With r2SCAN meta-GGA, we obtain for a neutral Ag(Al) center (5-fold site) in tetragonal BaAgAl3 in I4mm (25-atom simulation cell) a DOS within ~0.4 eV of EF of 0.399 states/eV per atom. Calculations on a tetragonal IrCoPtAl(110) slab in P4mm (film thickness 5.9 Å) with r2SCAN meta-GGA yield a WF of 4.9 eV. With r2SCAN meta-GGA, we obtain for a tetragonal BaAlGeF(101) slab in P4/nmm (film thickness 7.7 Å) an electron affinity of 2.0 eV. With DFT (PBEsol), we obtain for a neutral Ca vacancy in BaCaZnS3 in Cmcm (36-atom cell) (remark: doubtful: the moment doesn't fit the electron count, so bands are partly filled on this k-mesh) a total spin magnetic moment of the cell of 0.897 μB and a maximum site-projected spin moment of 0.082 μB. With r2SCAN meta-GGA, we obtain for monoclinic Be8PO7 in Cm (closely spaced dopants) an E(pair) − E(isolated defects) of -4.682 eV. With HSE06 hybrid DFT, we obtain for an Ag(Mn) center in orthorhombic SrCaMnSe3 in Cmcm (site fraction 1/6) (remark: not the ground state; doubtful: it includes the strain energy of another functional's geometry) a substitution energy E_sub of 2.4 eV. With r2SCAN meta-GGA, we obtain for a neutral V(Zn) center (site 5 of 5) in orthorhombic CdZn7Se2Te6 in Pmm2 (32-atom simulation cell) an average outward breathing displacement of the defect's nearest neighbours of -0.091 angstrom and a greatest distance moved by any host atom of 0.163 angstrom. Calculations on the (100) surface of Cs2SnCl2At2 in I4/mmm (5.6 Å film) with PET-MAD-S 1.6 (machine-learned potential) yield a surface energy of 0.1 J/m2. Calculations on a neutral P vacancy (site 2 of 3) in Ga8P3As5 in R3m (48-atom cell, from the pure elements) with DFT (PBEsol) yield a defect formation enthalpy ΔHf of 3.2 eV. With MACE-MPA-0 (machine-learned potential), we obtain for a neutral V(N) center (site 1 of 2) in monoclinic In6N2P3Sb in Pm (24-atom supercell, elemental reference states) a defect formation enthalpy ΔHf of -0.1 eV. With r2SCAN meta-GGA, we obtain for the (100) surface of ScMnRuSi2 in I-4m2 (3.9 Å film) a WF of 4.1 eV. Calculations on an orthorhombic AuAg3(010) slab in Cmcm (film thickness 9.9 Å) with DFT (PBEsol) yield a surface energy of 1.0 J/m2. Calculations on a neutral Cu interstitial in Si4C in Imm2 (30-atom cell, C-rich) with DFT-LDA (remark: doubtful: it includes the strain energy of another functional's geometry) yield a defect formation enthalpy ΔHf of 1.3 eV. With HSE06 hybrid DFT, we obtain for a neutral Mn interstitial in YMnSi in Pnma (24-atom cell, from the pure elements) (remark: doubtful: it includes the strain energy of another functional's geometry) a defect formation enthalpy ΔHf of 3.9 eV. With HSE06 hybrid DFT, we obtain for a Se(As) center in orthorhombic MgSiPAs in I212121 (site fraction 1/10) a calculated max. energy gap near EF of 1.892 eV and a calculated energy of the lowest unoccupied state relative to the highest occupied state of 0.000 eV. Calculations on a 2D sheet of hexagonal TaTe2 in P-6m2 (2 ML) with HSE06+D3(BJ) yield a calculated E_gap of 0.0 eV. In experiments on bulk TaTe2 (C2/m), the band gap is 0 eV (metallic, no gap). With DFT (PBEsol), we obtain for Sr4Al3Ga3 in Amm2 a DOS within ~0.4 eV of EF of 0.651 states/eV per atom, a Voigt–Reuss–Hill shear modulus of 25.99 GPa, a Young's modulus (Voigt–Reuss–Hill average) of 63.49 GPa, a maximum zone-centre phonon frequency ω_max of the modelled cell of 299.0 1/cm, a ν (Hill average) of 0.222 and a speed of sound (longitudinal, polycrystalline) of 4.388 km/s. With DFT (PBEsol), we obtain for a neutral V(W) center in tetragonal TaW2 in I4/mmm (27-site supercell, μ_W at the W-rich limit) a defect formation enthalpy ΔHf of 4.2 eV. Calculations on a neutral Vac(O) center (site 1 of 3) in monoclinic KVS2O8 in C2/m (36-atom simulation cell) with r2SCAN+D3(BJ) yield a total spin magnetic moment of the cell of 6 μB and a maximum site-projected spin moment of 1.661 μB. Calculations on a neutral Ta(Rh) center in tetragonal TaRu2Rh in P4/mmm (32-atom supercell, elemental reference states) with r2SCAN meta-GGA yield a defect formation enthalpy ΔHf of 1.0 eV. Calculations on the (10-10) surface of IrCo5 in P-62m (7.5 Å film) with DFT (PBEsol) yield a WF of 4.5 eV. With rev-vdW-DF2, we obtain for monoclinic WMoSSe3 in P21/m a ΔEf of -0.7 eV/atom. With HSE06 hybrid DFT, we obtain for orthorhombic PbGeSn2Se3Te in Amm2 (remark: doubtful: it includes the strain energy of another functional's geometry) an alloy formation enthalpy from the Amm2 parent compounds Pb2Sn2Se3Te and Ge2Sn2Se3Te of -6.559 meV per atom. Calculations on rhombohedral Ge2Te3 in R-3m with rev-vdW-DF2 yield a cell volume per atom of 27 Å³/atom. Calculations on a rhombohedral Nb3C2(0001) slab in R-3c (film thickness 15.0 Å) with PET-OMat-S (machine-learned potential) yield a surface energy of 3.0 J/m2. Calculations on orthorhombic NaO in Immm with HSEsol yield a calculated lowest direct bandgap of 4.125 eV. With r2SCAN meta-GGA, we obtain for a neutral O(i) center in monoclinic ScIn2GaO6 in Cm (30-atom supercell, elemental reference states) a defect formation enthalpy ΔHf of 1.3 eV. Calculations on monoclinic ZrSi2 in C2/c with HSE06 hybrid DFT yield a DOS within ~0.4 eV of EF of 0.210 states/eV per atom. With HSE06 hybrid DFT, we obtain for a tetragonal Mn2GeSe4(101) slab in I-42m (film thickness 5.1 Å) (remark: not the ground state) a maximum site-projected spin moment of 4.493 μB. With r2SCAN meta-GGA, we obtain for a neutral V(Ta) center (8-fold site) in tetragonal Ta3W4 in I4/mmm (35-atom simulation cell) an average outward breathing displacement of the defect's nearest neighbours of -0.043 angstrom and a greatest distance moved by any host atom of 0.044 angstrom. Calculations on a neutral V(Hf) center (site 2 of 4) in triclinic Hf4Ti2CN5 in P1 (24-atom supercell, elemental reference states) with DFT (PBEsol) yield a defect formation enthalpy ΔHf of 3.7 eV. Calculations on a trigonal CsTlTe(11-20) slab in P3m1 (film thickness 14.9 Å) with r2SCAN+SOC yield a calculated lowest direct bandgap of 1.257 eV.